{"compound": "InPS3", "space_group": "Cmc2_1", "method": "rVV10", "me* [m₀]": 0.36}
{"compound": "B3NP2", "space_group": "Imm2", "system": "+3% uniaxial strain along [010]", "method": "r2SCAN meta-GGA", "strain energy Es [meV per atom]": 12.58, "axial stress under uniaxial loading (tensile positive) [GPa]": 13.86}
{"compound": "PdIrBa2O6", "space_group": "Fm-3m", "method": "PET-OMat-S (machine-learned potential)", "remark": "not the ground state", "bulk elastic modulus [GPa]": 119}
{"compound": "Nb2CuSb3", "space_group": "P-4m2", "method": "LAK", "mean atomic volume [Å³/atom]": 20.6}
{"compound": "Cd3HgSe4", "space_group": "P-43m", "system": "constrained to the HgZn3Se4 lattice", "method": "PET-OMat-S (machine-learned potential)", "remark": "without LO-TO splitting", "highest optical phonon frequency at Γ [cm⁻¹]": 236}
{"compound": "AgCuF6", "space_group": "R-3", "method": "HISS", "total magnetic moment per atom [Bohr magnetons per atom]": 0.00}
{"compound": "FeAs2", "space_group": "I4/mcm", "method": "DFT (PBEsol)", "mean atomic volume [Å³/atom]": 14.0, "measured": "FeAs2 (Pnnm): volume = 15.23 Å³/atom (diffraction)"}
{"compound": "RuVMo4", "space_group": "P4/mmm", "method": "SevenNet-0 (machine-learned potential)", "shear modulus (VRH average) [GPa]": 25.66, "VRH Young's modulus [GPa]": 74.42, "c11 [GPa]": 298.0, "c12 [GPa]": 223.0, "c13 [GPa]": 224.9, "c33 [GPa]": 301.0}
{"compound": "Ca2NaKCl2Br4", "space_group": "Amm2", "method": "HSE06 hybrid DFT", "hole effective mass (harmonic mean over directions) [m₀]": 1.474, "shear modulus (VRH average) [GPa]": 7.26, "VRH Young's modulus [GPa]": 19.14, "ω_max(Γ) of the simulation cell [cm⁻¹]": 228.2, "mixing energy relative to KCaClBr2 and NaCaClBr2 in the Cmcm structure [meV per atom]": 2.247, "Voigt-Reuss-Hill Poisson ratio ν_VRH": 0.319}
{"compound": "TaNb5S6", "space_group": "P-31m", "system": "+1% biaxial strain in the (0001) plane", "method": "MACE-MPA-0 (machine-learned potential)", "strain energy Es [meV per atom]": 2.667, "average in-plane stress (tensile positive) [GPa]": 2.723}
{"compound": "CdI2-type vanadium diiodide", "space_group": "P-3m1", "method": "r²SCAN+D3(BJ)", "mean atomic volume [Å³/atom]": 32.3}
{"compound": "chalcopyrite silver aluminum selenide", "space_group": "I-42d", "method": "SCAN", "formation enthalpy [eV atom⁻¹]": -0.71}